Relaxed structures from a DFT study of Bi on C's site in C (Fd-3m); neutral

They can include metastable forms, forms that only their symmetry keeps from distorting, and reference structures, such as a clean host or a free molecule. Many lattices were held, and may come from another functional.

A supercell with the defect (1 Bi and 63 C atoms, net moment 1 μB), relaxed in r2SCAN:
64
Lattice="0 0 7.1222 0 -7.1222 0 7.1222 0 0" pbc="T T T"
Bi 0.444 -6.677 0.445
C 4.005 -6.677 0.445
C 2.285 -4.836 0.414
C 0.444 -3.116 0.445
C 4.005 -3.116 0.445
C 5.725 -1.396 0.414
C 5.725 -4.836 0.476
C 2.285 -1.396 0.476
C 3.121 -5.788 1.334
C 1.333 -4 1.334
C 4.86 -3.971 1.333
C 3.15 -2.261 1.333
C 6.677 -2.232 1.334
C 4.889 -0.444 1.334
C 6.435 -5.546 1.577
C 1.575 -0.686 1.577
C 3.993 -4.891 2.231
C 2.23 -3.128 2.231
C 5.78 -3.104 2.231
C 4.017 -1.341 2.231
C 2.285 -6.708 2.286
C 5.725 -6.646 2.286
C 0.413 -4.836 2.286
C 0.475 -1.396 2.286
C 1.333 -5.788 3.123
C 3.111 -4.01 3.112
C 4.899 -2.222 3.112
C 6.677 -0.444 3.123
C 4.86 -5.789 3.151
C 6.678 -3.971 3.151
C 1.332 -2.261 3.151
C 3.15 -0.443 3.151
C 0.444 -6.677 4.006
C 4.005 -6.677 4.006
C 2.23 -4.891 3.994
C 5.78 -4.891 4.018
C 0.444 -3.116 4.006
C 4.005 -3.116 4.006
C 2.23 -1.341 4.018
C 5.78 -1.341 3.994
C 3.15 -5.789 4.861
C 6.677 -5.788 4.89
C 1.332 -3.971 4.861
C 4.899 -4.01 4.9
C 6.678 -2.261 4.861
C 3.111 -2.222 4.9
C 1.333 -0.444 4.89
C 4.86 -0.443 4.861
C 5.725 -6.708 5.726
C 2.285 -6.646 5.726
C 0.475 -4.836 5.726
C 0.413 -1.396 5.726
C 4.017 -4.891 5.781
C 2.23 -3.104 5.781
C 5.78 -3.128 5.781
C 3.993 -1.341 5.781
C 1.575 -5.546 6.436
C 6.435 -0.687 6.436
C 4.889 -5.788 6.678
C 3.15 -3.971 6.679
C 6.677 -4 6.678
C 4.86 -2.261 6.679
C 1.333 -2.232 6.678
C 3.121 -0.444 6.678

A supercell with the defect (1 Bi and 215 C atoms, net moment 1 μB), relaxed in r2SCAN:
216
Lattice="0 0 10.6834 0 -10.6834 0 10.6834 0 0" pbc="T T T"
Bi 0.46 -10.253 0.43
C 4.019 -10.237 0.445
C 7.554 -10.239 0.444
C 5.787 -8.453 0.444
C 2.298 -8.382 0.41
C 0.446 -6.663 0.444
C 7.542 -6.651 0.447
C 4.035 -6.648 0.441
C 2.23 -4.895 0.445
C 5.788 -4.897 0.444
C 9.344 -4.896 0.444
C 0.445 -3.128 0.445
C 4.034 -3.143 0.449
C 7.539 -3.144 0.441
C 9.273 -1.408 0.41
C 5.786 -1.34 0.445
C 9.282 -8.391 0.474
C 2.297 -1.406 0.481
C 3.133 -9.348 1.334
C 6.669 -9.344 1.339
C 4.902 -7.56 1.336
C 1.336 -7.548 1.333
C 8.408 -7.517 1.338
C 3.124 -5.781 1.336
C 6.666 -5.775 1.335
C 10.235 -5.778 1.339
C 1.34 -4.013 1.34
C 4.909 -4.018 1.336
C 8.451 -4.011 1.336
C 3.17 -2.279 1.343
C 6.671 -2.233 1.336
C 10.239 -2.242 1.334
C 4.904 -0.449 1.34
C 8.439 -0.445 1.333
C 10.004 -9.113 1.569
C 1.587 -0.696 1.597
C 5.787 -10.238 2.229
C 4.011 -8.455 2.227
C 7.545 -8.446 2.236
C 2.229 -6.672 2.227
C 5.785 -6.672 2.229
C 9.337 -6.654 2.236
C 0.446 -4.896 2.229
C 4.012 -4.9 2.23
C 7.563 -4.894 2.229
C 2.24 -3.142 2.24
C 5.791 -3.121 2.23
C 9.346 -3.12 2.227
C 4.032 -1.349 2.24
C 7.563 -1.338 2.227
C 2.298 -10.272 2.3
C 9.282 -10.209 2.292
C 0.416 -8.391 2.292
C 0.48 -1.408 2.3
C 1.336 -9.35 3.134
C 4.902 -9.347 3.123
C 3.116 -7.567 3.115
C 6.668 -7.56 3.122
C 1.337 -5.781 3.123
C 4.897 -5.787 3.118
C 8.451 -5.777 3.122
C 3.124 -4.017 3.124
C 6.678 -4.006 3.118
C 10.238 -4.011 3.123
C 4.908 -2.233 3.124
C 8.458 -2.225 3.115
C 6.672 -0.446 3.123
C 10.241 -0.445 3.134
C 8.408 -9.345 3.165
C 10.236 -7.517 3.165
C 1.341 -2.28 3.171
C 3.171 -0.45 3.171
C 0.446 -10.239 4.019
C 4.035 -10.242 4.035
C 7.542 -10.235 4.031
C 2.229 -8.455 4.011
C 5.785 -8.454 4.01
C 9.337 -8.446 4.029
C 0.443 -6.651 4.031
C 4.008 -6.676 4.006
C 7.564 -6.673 4.009
C 2.231 -4.9 4.012
C 5.788 -4.897 4.008
C 9.344 -4.894 4.01
C 0.449 -3.144 4.035
C 4.012 -3.121 4.011
C 7.567 -3.117 4.006
C 2.24 -1.349 4.033
C 5.791 -1.34 4.012
C 9.346 -1.338 4.011
C 3.124 -9.347 4.902
C 6.666 -9.347 4.907
C 10.235 -9.344 4.904
C 1.337 -7.56 4.901
C 4.897 -7.565 4.895
C 8.451 -7.56 4.906
C 3.119 -5.787 4.896
C 6.676 -5.785 4.897
C 10.238 -5.775 4.907
C 1.336 -4.018 4.909
C 4.899 -4.008 4.898
C 8.456 -4.006 4.895
C 3.124 -2.233 4.91
C 6.678 -2.228 4.896
C 10.238 -2.233 4.902
C 1.341 -0.45 4.905
C 4.909 -0.445 4.909
C 8.451 -0.446 4.901
C 2.23 -10.238 5.787
C 5.788 -10.238 5.786
C 9.344 -10.238 5.786
C 0.446 -8.453 5.786
C 4.012 -8.453 5.783
C 7.563 -8.454 5.789
C 2.231 -6.671 5.783
C 5.788 -6.675 5.786
C 9.344 -6.672 5.789
C 0.446 -4.897 5.786
C 4.009 -4.896 5.786
C 7.566 -4.897 5.786
C 2.23 -3.121 5.791
C 5.787 -3.118 5.786
C 9.344 -3.121 5.783
C 0.445 -1.34 5.787
C 4.012 -1.339 5.791
C 7.562 -1.34 5.783
C 1.34 -9.342 6.669
C 4.909 -9.346 6.664
C 8.451 -9.347 6.671
C 3.124 -7.558 6.665
C 6.678 -7.565 6.677
C 10.238 -7.56 6.671
C 1.336 -5.773 6.664
C 4.899 -5.784 6.675
C 8.456 -5.787 6.677
C 3.118 -4.005 6.678
C 6.675 -4.008 6.675
C 10.237 -4.018 6.664
C 1.336 -2.232 6.673
C 4.896 -2.227 6.678
C 8.449 -2.233 6.665
C 3.123 -0.445 6.673
C 6.664 -0.445 6.664
C 10.233 -0.449 6.669
C 4.034 -10.233 7.54
C 7.539 -10.242 7.538
C 2.24 -8.442 7.541
C 0.449 -6.648 7.538
C 0.441 -3.143 7.54
C 9.333 -1.349 7.541
C 0.445 -10.237 7.555
C 5.791 -8.453 7.561
C 9.346 -8.455 7.562
C 4.012 -6.671 7.562
C 7.567 -6.676 7.566
C 2.23 -4.892 7.562
C 5.787 -4.896 7.565
C 9.344 -4.9 7.561
C 4.007 -3.116 7.567
C 7.562 -3.121 7.562
C 2.227 -1.336 7.564
C 5.783 -1.339 7.562
C 3.17 -9.34 8.404
C 6.671 -9.347 8.45
C 10.239 -9.348 8.44
C 4.908 -7.558 8.45
C 1.341 -7.511 8.403
C 3.124 -5.773 8.449
C 10.238 -5.781 8.45
C 8.449 -4.017 8.45
C 10.231 -2.279 8.404
C 6.664 -2.233 8.449
C 1.333 -0.442 8.442
C 8.402 -0.45 8.403
C 8.458 -7.567 8.457
C 6.678 -5.787 8.455
C 1.336 -4.01 8.451
C 4.896 -4.005 8.455
C 3.115 -2.224 8.459
C 4.901 -0.445 8.451
C 9.273 -10.272 9.275
C 2.297 -10.201 9.277
C 5.786 -10.238 9.343
C 7.563 -8.455 9.345
C 0.48 -8.382 9.275
C 4.032 -8.442 9.334
C 5.791 -6.671 9.343
C 9.346 -6.672 9.345
C 2.24 -6.649 9.333
C 0.445 -4.895 9.343
C 4.012 -4.892 9.343
C 7.562 -4.9 9.343
C 2.227 -3.118 9.346
C 5.783 -3.121 9.343
C 9.333 -3.142 9.334
C 0.409 -1.406 9.277
C 4.009 -1.336 9.346
C 7.54 -1.349 9.333
C 1.587 -9.086 9.986
C 9.977 -0.696 9.986
C 4.904 -9.342 10.233
C 8.439 -9.35 10.238
C 6.672 -7.56 10.237
C 3.171 -7.511 10.233
C 10.241 -7.548 10.238
C 1.341 -5.777 10.233
C 4.909 -5.773 10.237
C 8.451 -5.781 10.236
C 3.123 -4.01 10.238
C 6.664 -4.018 10.237
C 10.233 -4.013 10.233
C 8.402 -2.28 10.233
C 1.333 -2.24 10.241
C 4.901 -2.232 10.238
C 3.131 -0.442 10.241
C 6.668 -0.45 10.233

A supercell with the defect (1 Bi and 63 C atoms, net moment 1 μB), relaxed in HSE06 with r2SCAN's correction to the forces for the k-mesh:
64
Lattice="0 0 7.0868 0 -7.0868 0 7.0868 0 0" pbc="T T T"
Bi 0.455 -6.654 0.43
C 3.988 -6.643 0.44
C 2.277 -4.809 0.412
C 0.445 -3.1 0.44
C 3.989 -3.101 0.441
C 5.697 -1.389 0.412
C 5.702 -4.814 0.466
C 2.277 -1.389 0.47
C 3.107 -5.757 1.327
C 1.329 -3.978 1.327
C 4.839 -3.951 1.326
C 3.137 -2.249 1.328
C 6.645 -2.219 1.327
C 4.866 -0.441 1.327
C 6.415 -5.527 1.557
C 1.57 -0.682 1.574
C 3.979 -4.867 2.217
C 2.222 -3.111 2.218
C 5.755 -3.09 2.217
C 3.999 -1.334 2.218
C 2.277 -6.671 2.274
C 5.702 -6.618 2.27
C 0.419 -4.814 2.27
C 0.473 -1.389 2.275
C 1.329 -5.757 3.106
C 4.839 -5.758 3.133
C 3.098 -3.988 3.096
C 6.646 -3.951 3.133
C 1.327 -2.248 3.136
C 4.876 -2.21 3.096
C 3.136 -0.439 3.136
C 6.645 -0.441 3.106
C 0.445 -6.643 3.984
C 3.989 -6.643 3.983
C 2.222 -4.866 3.973
C 5.755 -4.867 3.993
C 0.444 -3.101 3.983
C 3.988 -3.1 3.984
C 2.222 -1.333 3.996
C 5.754 -1.334 3.973
C 3.137 -5.755 4.835
C 1.327 -3.948 4.836
C 6.643 -2.249 4.835
C 4.836 -0.439 4.836
C 6.645 -5.757 4.865
C 4.876 -3.988 4.874
C 3.097 -2.209 4.875
C 1.327 -0.439 4.867
C 5.697 -6.671 5.694
C 2.277 -6.613 5.695
C 3.999 -4.866 5.75
C 0.473 -4.809 5.695
C 5.754 -3.111 5.75
C 0.415 -1.389 5.695
C 2.222 -3.088 5.75
C 3.976 -1.333 5.75
C 1.57 -5.509 6.402
C 6.397 -0.682 6.402
C 4.866 -5.757 6.643
C 6.645 -3.978 6.643
C 3.136 -3.948 6.645
C 1.327 -2.217 6.645
C 4.836 -2.248 6.645
C 3.105 -0.439 6.645

A supercell with the defect (1 Bi and 63 C atoms, net moment 1 μB), relaxed in PBEsol with r2SCAN's correction to the forces for the k-mesh:
64
Lattice="0 0 7.1099 0 -7.1099 0 7.1099 0 0" pbc="T T T"
Bi 0.445 -6.665 0.442
C 4.002 -6.666 0.441
C 2.285 -4.828 0.414
C 0.447 -3.111 0.441
C 4.001 -3.11 0.442
C 5.718 -1.394 0.414
C 5.718 -4.827 0.469
C 2.285 -1.394 0.469
C 3.117 -5.776 1.331
C 1.333 -3.992 1.331
C 4.853 -3.962 1.331
C 3.147 -2.256 1.331
C 6.667 -2.226 1.331
C 4.883 -0.442 1.331
C 6.42 -5.529 1.578
C 1.578 -0.687 1.575
C 3.99 -4.882 2.225
C 2.23 -3.122 2.225
C 5.773 -3.099 2.225
C 4.013 -1.339 2.225
C 2.285 -6.693 2.279
C 5.718 -6.638 2.28
C 0.419 -4.827 2.28
C 0.474 -1.394 2.279
C 1.333 -5.776 3.115
C 4.853 -5.776 3.145
C 3.107 -4.001 3.106
C 6.667 -3.962 3.145
C 1.333 -2.256 3.145
C 4.892 -2.216 3.106
C 3.147 -0.442 3.145
C 6.667 -0.442 3.115
C 0.447 -6.666 3.996
C 4.001 -6.665 3.997
C 2.23 -4.882 3.985
C 5.773 -4.882 4.008
C 0.446 -3.11 3.997
C 4.002 -3.111 3.996
C 2.23 -1.339 4.007
C 5.773 -1.339 3.985
C 3.147 -5.776 4.851
C 6.667 -5.776 4.881
C 1.333 -3.962 4.851
C 4.892 -4.001 4.891
C 6.667 -2.256 4.851
C 3.108 -2.217 4.89
C 1.333 -0.442 4.881
C 4.853 -0.442 4.851
C 5.718 -6.693 5.713
C 2.285 -6.638 5.713
C 0.474 -4.828 5.713
C 0.419 -1.394 5.713
C 4.013 -4.882 5.768
C 2.23 -3.1 5.768
C 5.773 -3.122 5.768
C 3.991 -1.339 5.768
C 1.578 -5.532 6.42
C 6.423 -0.687 6.42
C 4.883 -5.776 6.665
C 3.147 -3.962 6.665
C 6.667 -3.992 6.665
C 4.853 -2.256 6.665
C 1.333 -2.226 6.665
C 3.117 -0.442 6.665
